Computed values

In2AlGaSe2Te2 in Pm, sheet, 1 layer; r2SCAN+D3(BJ); direction-averaged hole mass m$_h$ (harmonic mean) 0.250 m0
tetragonal Cl$_8$PdPtRb$_4$ in I4/mmm, tetragonal; PET-MAD-S 1.6 (machine-learned potential); E$_{form}$ -1.63 eV atom⁻¹
rhombohedral MgS$_4$SeZn$_4$(11-20) surface in R3m, rhombohedral, slab thickness = 3.9 Å; r2SCAN meta-GGA; ionization potential 6.19 eV
orthorhombic As$_2$GaIn(100) surface in Pmn2$_1$, orthorhombic, slab thickness = 8.3 Å; DFT (PBEsol); E$_{vac}$ − E$_{CBM}$ 3.89 eV
Ga$_3$SbTe$_6$, 2D form; PBE0@PBE; ionization potential 5.44 eV
cubic MnZn in Pm-3m, cubic, neutral Zn$_\text{Mn}$ center, in the zinc-rich limit, using a cell of 32 atoms; DFT (PBEsol); formation energy E$_f$ 0.19 eV
Li4PH in C2/c, neutral Li vacancy, 24-atom cell; DFT-LDA (remark: doubtful); M$_{tot}$ per cell 0.496 μ_B; largest atomic spin magnetic moment 0.091 μ_B
monoclinic Al$_4$As$_2$PSb(010) surface in Cm, monoclinic, slab thickness = 6.1 Å; HSE06 hybrid DFT (remark: doubtful: the step to a band edge, which was taken from another method's bands, may not hold here); computed band gap E$_g$ 0.76 eV
orthorhombic AgAlCu$_2$ in Cmmm, orthorhombic, Co$_\text{Cu}$ center, 1-in-16 replacement; DFT (PBE); unit-cell parameter a 5.570 Å; unit-cell edge length b 7.007 Å; c-axis length 2.897 Å; ⟨d$_{NN}$⟩ (dopant site, 12-fold coordination) 2.700 Å; per-atom volume change ΔV/V$_0$ -0.440 %
rhombohedral AlIr(11-20) surface in R-3m, rhombohedral, slab thickness = 4.2 Å; r2SCAN meta-GGA (remark: doubtful); DOS near E$_F$ (about ±0.2 eV) 1.011 states/eV per atom
trigonal Hf$_4$S$_2$Se$_3$Te$_3$ in P3m1, trigonal; PBE+D3(BJ); unit-cell parameter a 3.744 Å; c-axis length 24.89 Å
AlN; r2SCAN meta-GGA; atomic volume 10.4 Å^3/atom [lab value: volume = 10.43 Å³/atom (diffraction)]
hexagonal S$_2$W in P6$_3$/mmc, hexagonal, 2D form, 2L; rev-vdW-DF2; ionization potential 5.51 eV [lab value: S2W (R3m): ionisation energy = 5.74 eV (film, 1 layer)]
W3MoN4 in P-6m2, C substituting for N (next to 6 W), 1 in 12; r2SCAN meta-GGA; unit-cell parameter a 5.741 Å; c-axis length 2.869 Å; ⟨d$_{NN}$⟩ (dopant site, 6-fold coordination) 2.186 Å; per-atom volume change ΔV/V$_0$ 0.060 %
CuO$_2$Sn, Ga$_\text{Cu}$ center in a sheet, 25% Ga-doped; r2SCAN meta-GGA (remark: doubtful: the average over energy may be far from the value at the Fermi level itself, and can even change the other way); DOS near E$_F$ (about ±0.4 eV) 0.158 states/eV per atom
Ti2SiGe in Pmmm, neutral Ti vacancy (site 2 of 2), under -1.2% of biaxial strain in the (100) plane (on the ordered crystal's own axes), 32-atom cell, from the pure elements; PET-OMat-S (machine-learned potential); formation energy E$_f$ 1.67 eV
monoclinic Ba$_4$Cd$_3$O$_4$Se$_4$Zn in Pm, monoclinic; MACE-MPA-0 (machine-learned potential) (remark: doubtful: the cell and its end members may not have kept one structure); mixing enthalpy with respect to Pm BaZnOSe and Pm BaCdOSe 0.978 meV per atom
α-Fe(110) surface, slab thickness = 6.0 Å; PW91; specific surface energy 2.49 J m⁻² [lab value: Fe (Im-3m): mean surface energy = 2 J/m²]
monoclinic Al$_2$AsSb in P2, monoclinic, Sn$_\text{Al}$ center (site 2 of 2), 1-in-12 replacement; PBEsol+D3 (remark: doubtful: it includes the strain energy of another functional's geometry); ΔE$_{sub}$ 1.13 eV
triclinic AgBr$_8$In$_2$Rb in P-1, triclinic; PET-OMat-S+D3(BJ) (machine-learned potential); shear modulus (VRH average) 8.74 GPa; Young's modulus (Voigt–Reuss–Hill average) 23.23 GPa; largest normal-mode wavenumber at the simulation cell's Brillouin-zone center 216.9 cm-1; VRH Poisson's ratio 0.329; polycrystalline longitudinal sound velocity 2.685 km/s; shear sound speed (polycrystalline) 1.356 km/s
orthorhombic Fe$_3$InIr$_4$ in Pmmm, orthorhombic; DFT (PBEsol); E$_{form}$ 0.13 eV atom⁻¹
Tl3Ga3Se5Te in Cm; PBE+D4; atomic volume 28.5 Å^3/atom
CdTiPAs in R3m; PET-OMat-S (machine-learned potential); elastic tensor component C$_{44}$ 6.03 GPa
CoPtGeSi in Pmn21; r2SCAN+rVV10; DOS near E$_F$ (about ±0.2 eV) 0.180 states/eV per atom